GW (G0W0 from PBE) run on In2O3 (#60), uniaxially strained by -1.5% along [010] finished: calculated smallest valence-to-conduction band gap at the same k-point = 1.953 eV; vs experiment: unstrained In2O3 (Ia-3): band gap = 2.6 eV
LDA run on CdZn2SeS2 (#9) finished: volume per atom = 21.5 Å^3/atom
GGA-PBEsol run on Al2BAs3 (#156), pressurized to 1.5 GPa finished: volume per atom = 19.5 Å^3/atom
GGA-PBEsol run on Au2CrO2 (P-3m1) (remark: without LO-TO splitting) finished: highest optical phonon frequency at Γ = 551 1/cm
r²SCAN run on Pb2AlTaO6 (#225), (001) biaxial strain, ε = -1% finished: volume per atom = 12.0 Å^3/atom
EAM (force field) run on PtNiCuAl3 (P3m1) finished: min. optical phonon freq. at Γ (imag. as negative) = 52.78 1/cm
GGA-PBEsol run on Sn5Se6 (#12) finished: volume per atom = 26.8 Å^3/atom
LDA run on V2MoRu (#225) finished: density of electronic states g(E) within roughly 0.2 eV on either side of the Fermi level = 0.554 states/eV per atom
GGA-PBEsol run on BaSrMgB2O6 (Cm) finished: average electron effective mass = 0.53 mₑ
TM run on Cs3ClI2 (P-3m1) finished: average electron effective mass = 0.38 mₑ
rVV10 run on beta-InSe (#194), uniaxially strained by +1% along [1-100] finished: min. optical phonon freq. at Γ (imag. as negative) = 16.08 1/cm
evGW0@r2SCAN run on CsHO (#36), (001) biaxial strain, ε = -3% finished: calculated band-gap energy = 6.67 eV
GGA-PBEsol run on Mg3AsBr3 (#6) finished: B0 = 14 GPa
GGA-PBEsol run on Ti6PtPd (#200) finished: room-temperature resistivity = 70.5 micro-ohm cm
r²SCAN run on TaNi2In (#225) finished: min. optical phonon freq. at Γ (imag. as negative) = 138.5 1/cm
rMS-RPBEl run on Ga6AsSb5 (#25) finished: E_f = -0.16 eV/atom
r²SCAN run on Ti3SeS5 (R3) (remark: doubtful: the gap is so narrow that the bands may be crossed or inverted) finished: calculated smallest valence-to-conduction band gap at the same k-point = 0.510 eV
r²SCAN run on Au2SnGeTe4 (#42) (remark: doubtful: two programs disagree under PBEsol) finished: cell length c = 11.57 Å
MACE-MPA-0 (machine-learned potential) run on LiScPb2O6 (R3) finished: single-crystal elastic constant C44 = 49.83 GPa, Poisson's ratio from the Hill-averaged bulk and shear moduli = 0.257, speed of sound (longitudinal, polycrystalline) = 4.711 km s⁻¹, transverse sound velocity vt of the polycrystalline aggregate = 2.693 km s⁻¹, elastic Debye temperature θD = 377.6 K
r²SCAN run on Ca4PI5 (#12) finished: mh* (harmonic average over directions) = 0.909 mₑ, arithmetic mean of the Voigt and Reuss shear moduli = 13.59 GPa, Young's modulus (Voigt–Reuss–Hill average) = 33.32 GPa, Poisson's ratio from the Hill-averaged bulk and shear moduli = 0.226, speed of sound (longitudinal, polycrystalline) = 3.182 km s⁻¹
HSE06+BSE run on wurtzite BeO finished: Eb^exc of the direct-exciton ground state = 0.661 eV, spectral position of the lowest-energy bright exciton = 8.925 eV, refractive index at 589 nm including excitonic effects = 1.789; vs experiment: exciton binding energy = 175 meV, or 0.175 eV (wurtzite), refractive index = 1.72 (hexagonal, at 589 nm)
r²SCAN run on CsBeAs (P-6m2) finished: volume per atom = 26.4 Å^3/atom
PET-OMat-S (machine-learned potential) run on Sc3Y2Al2N7 (R-3m) finished: arithmetic mean of the Voigt and Reuss shear moduli = 114.0 GPa, Young's modulus (Voigt–Reuss–Hill average) = 284.5 GPa, single-crystal elastic constant C11 = 354.2 GPa, single-crystal elastic constant C12 = 121.5 GPa, single-crystal elastic constant C13 = 82.29 GPa, single-crystal elastic constant C33 = 407.5 GPa
N12-SX run on SrTa2O6 (#162) finished: calculated band-gap energy = 6.18 eV; vs experiment: SrTa2O6 (Pnma): band gap = 4.4 eV (powder, diffuse-reflection absorption spectroscopy)
GGA-PBEsol run on In4AuSb5 (#44), cell parameters taken from In4GaSb5 finished: min. optical phonon freq. at Γ (imag. as negative) = 19.32 1/cm
HSE06 run on MgBeSn2P2As2 (P1) finished: calculated band-gap energy = 1.56 eV
PET-OMat-S (machine-learned potential) run on BeHg2STe2 (#156) finished: E_f = -0.07 eV/atom
mBEEF run on HfZrMoRh (#99), pressurized to 3 GPa finished: density of electronic states g(E) within roughly 0.2 eV on either side of the Fermi level = 0.805 states/eV per atom, average vF = 3.417 10⁵ m/s
HSE06 run on Ba3Lu4O9 (R32) finished: volume per atom = 16.3 Å^3/atom; vs experiment: Ba3Lu4O9 (R3): volume = 16.24 Å³/atom (diffraction)
LDA run on Y3Au2Ga (P4/mmm), -0.75% uniaxial strain along [100] finished: density of electronic states g(E) within roughly 0.2 eV on either side of the Fermi level = 0.599 states/eV per atom, strain energy Es = 0.305 meV atom⁻¹, uniaxial stress (tension positive) = -0.622 GPa
GGA-PBEsol run on Ba3CuAg2O6 (#12) finished: calculated band-gap energy = 0.00 eV
HSE06 run on Ta3Co (P4/mmm) finished: density of electronic states g(E) within roughly 0.2 eV on either side of the Fermi level = 0.682 states/eV per atom, average vF = 4.757 10⁵ m/s, arithmetic mean of the Voigt and Reuss shear moduli = 59.34 GPa, Young's modulus (Voigt–Reuss–Hill average) = 163.4 GPa, single-crystal elastic constant C11 = 296.1 GPa, single-crystal elastic constant C12 = 222.1 GPa